formula	symmetry	lab value	method	result
CsMoO<sub>8</sub>WY	#156	-	PBE	mass density 3.852 g/cm3; average distance from each atom to its closest neighbor 1.950 angstrom; lattice parameter a 6.069 angstrom; c 8.509 angstrom; ⟨d⟩ from the Y site to its 6 NNs 2.256 angstrom
InS	#12	InS (orthorhombic, Pnnm): density = 5.2 g/cm³ (298 K)	PBE+D3(BJ)	mass density 5.333 g/cm3; average distance from each atom to its closest neighbor 2.549 angstrom; lattice parameter a 11.65 angstrom; lattice constant b 3.962 angstrom; c 4.245 angstrom; ∠(a, c) of the conventional cell 111.0 °
AgLa	#221	a = 3.815 Å (295 K)	PBEsol	mass density 7.756 g/cm3; average distance from each atom to its closest neighbor 3.250 angstrom; lattice parameter a 3.752 angstrom; ⟨d⟩ from the Ag site to its 8 NNs 3.250 angstrom
Si-II	-	Si (phase not stated): density = 2.33 g/cm³ (p+ diffused layer)	PBEsol	mass density 3.103 g/cm3; average distance from each atom to its closest neighbor 2.480 angstrom; lattice parameter a 4.783 angstrom; c 2.627 angstrom; ⟨d⟩ from the Si site to its 6 NNs 2.529 angstrom